With DFT (r2SCAN), we obtain for Ge₅C₃ (I-42m, #121) (on the lattice of Si5C3) a calculated band gap of 0.45 eV. Calculations on Ge₃O₄ (P2₁/c, #14) (+0.75% uniaxial strain along [001]) with DD-RSH-CAM yield a calculated band gap of 3.75 eV. Calculations on Pb₂HgZn₃O₆ (P3m1, #156) with CAM-B3LYP yield a calculated band gap of 3.65 eV. With RS-DDH, we obtain for KIF6 (R-3) a calculated band gap of 7.06 eV. Calculations on VSi (Pnma, #62) with optB88-vdW yield a calculated band gap of 0.00 eV. Calculations on MgNb₂Ru₃ (P4/mmm, #123) with DFT (PBEsol) yield a calculated band gap of 0.00 eV. Calculations on SnZrCl6 (R-3) (on the lattice of SnZrBr6) with TASK yield a calculated band gap of 3.40 eV. Calculations on MgTe (R-3m) (-2% uniaxial strain along [11-20]) with CAM-B3LYP yield a calculated band gap of 5.44 eV. Experiment gives unstrained MgTe (zincblende, F-43m) a band gap of 3.4 eV (direct, low temperature). Calculations on Ba2In2O5 (Ima2) (+1.2% uniaxial strain along [100]) with hybrid DFT (HSE06) yield a calculated band gap of 2.14 eV. As measured, Ba2In2O5 (Ima2) has an optical gap of 2.94 eV (at an unstated temperature, by diffuse reflectance spectroscopy, on a polycrystal). With CAM-B3LYP, we obtain for ZnGeO3 (Amm2) a calculated band gap of 6.51 eV. Calculations on CaSO4 (Pmn21) with hybrid DFT (HSE06) yield a calculated band gap of 7.78 eV. Calculations on WRhPt (Imm2, #44) with AM05 yield a calculated band gap of 0.00 eV. Calculations on CdGaAsS (R3m, #160) with hybrid DFT (HSE06) yield a calculated band gap of 1.34 eV. Calculations on ordered TiTa₀.₅Nb₁.₅ (P3m1, #156) with hybrid DFT (HSE06) yield a calculated band gap of 0.00 eV. With evGW@r²SCAN, we obtain for hexabromodisilane (R-3, #148) (at 1 GPa) a calculated band gap of 7.32 eV. With DFT (r2SCAN), we obtain for Ga₃AlN₃Sb (Cm, #8) (on the lattice of In3AlN3Sb) (remark: doubtful: the gap is so narrow that the bands may be crossed or inverted) a calculated band gap of 0.05 eV. Calculations on zinc-blende indium nitride (-1.6% biaxial strain in the (001) plane) with vdW-DF2 yield a calculated band gap of 0.00 eV. In experiments on unstrained InN (zincblende, F-43m), the band gap is 0.61 eV (direct). Calculations on chalcopyrite AuInTe₂ with PBEsol+D3(BJ) yield a calculated band gap of 0.00 eV. Calculations on CaAu₃SnGe (P-6m2, #187) with DFT-LDA yield a calculated band gap of 0.00 eV. With DFT (PBEsol), we obtain for ZnSiAs2 (R3m) (-2% biaxial strain in the (11-20) plane) a calculated band gap of 0.00 eV. Experimentally, unstrained ZnSiAs2 (chalcopyrite, I-42d) has a band gap of 1.7 eV (298 K). Calculations on Fe₃GaN (Pm-3m, #221) with hybrid DFT (HSE06) (remark: doubtful) yield a calculated band gap of 0.28 eV. With MS1, we obtain for delafossite LaCuO2 (R-3m) (+3% uniaxial strain along [11-20]) a calculated band gap of 2.73 eV. With B3PW91, we obtain for In₂Si₂S₃O₃ (P1, #1) (+2% uniaxial strain along [001]) a calculated band gap of 3.11 eV. With hybrid DFT (HSE06), we obtain for MgGePAs (R3m) a calculated band gap of 0.00 eV. Calculations on H4GeNCl3 (R3) with PBEsol+D3(BJ) yield a calculated band gap of 2.06 eV. Calculations on magnesium silicon nitride (Cm, #8) with hybrid DFT (HSE06) yield a calculated band gap of 3.78 eV. As measured, MgSiN2 (wurtzite-type superstructure, orthorhombic, Pna21) has a band gap of 5.6 eV (powder, X-ray absorption and emission spectroscopy). Calculations on RbCdYBr₅Cl (P1, #1) (+1% uniaxial strain along [001]) with DD-PBE0 yield a calculated band gap of 6.19 eV. With r²SCAN50+SOC, we obtain for calcium metasilicate (Imma, #74) a calculated band gap of 9.86 eV. Calculations on Ga₃Al₂P₃Sb₂ (Imm2, #44) with DFT (r2SCAN) yield a calculated band gap of 0.67 eV. Calculations on SnCd3SSe3 (R3m) (on the lattice of SnGe3SSe3) with DFT (PBEsol) yield a calculated band gap of 0.00 eV. With hybrid DFT (HSE06), we obtain for HfZrTiMnAl₃ (P3m1, #156) (remark: doubtful) a calculated band gap of 0.00 eV. Calculations on CaMgS₂ (Cmcm, #63) with DFT (PBEsol) yield a calculated band gap of 2.79 eV.